DFT results

1. CoNi12Au3 (P4/mmm), on the lattice of CoNi12Cu3: PBEsol bulk modulus B_0 346 GPa
2. Ca2Ti2SnO8 (C2/m): LDA+U volume per atom 12.6 Å³/atom
3. Mg2ZnBN3 (P63/mmc): HSE06 theoretical band gap 2.10 eV
4. TiAg (P4/mmm): LDA bulk modulus B_0 140 GPa
5. CuMn2Al3 (P4/mmm): WC theoretical band gap 0.00 eV
6. layered perovskite K2SrTa2O7: TASK theoretical minimum direct band gap 3.635 eV
7. Ca4Au2S (P21/m): r2SCAN ρ 4.728 g/cm³, avg. NN distance r_NN 2.761 Å, a-axis length 7.107 Å, lattice parameter b 7.004 Å, c lattice constant 8.601 Å, conventional unit cell angle β 105.9 deg
8. Zn4SbP3Cl4 (Cm): r2SCAN+D3(BJ) mean Cl-site bond distance (CN = 2) 2.300 Å
9. Mg3Cd2ZnS6 (P-4m2): PET-MAD-S 1.6 (machine-learned potential) (remark: without LO-TO splitting) highest optical phonon frequency at Γ 406 cm⁻¹
10. MnBGe (P21/m): HSE06 (remark: doubtful) theoretical band gap 0.37 eV
11. MgHgTe2 (Pmn21), -0.75% uniaxial strain along [010]: HSE06 conduction-band effective mass 0.11 m0
12. Na2Li4UO6 (P-3m1): PBEsol E_form -2.15 eV per atom
13. CdMnOS (P4/nmm): PBEsol (remark: not the ground state) E_form -0.86 eV per atom
14. Cd3Zn2STe4 (Cm): TASK theoretical band gap 1.98 eV
15. elemental rhodium (Rh) (Fm-3m): PET-OMat-S (machine-learned potential) longitudinal acoustic velocity (polycrystalline average) 5.961 km/s, transverse wave speed c_T in a polycrystalline solid 3.412 km/s, Debye temperature (elastic) 467.9 K; vs experiment: longitudinal speed of sound = 6190 m/s, transverse speed of sound = 3470 m/s, or 3.47 km/s, Debye temperature = 480 K (compiled low-temperature limit)
16. Ta5W4Ru (P4/mmm): PBEsol bulk modulus B_0 268 GPa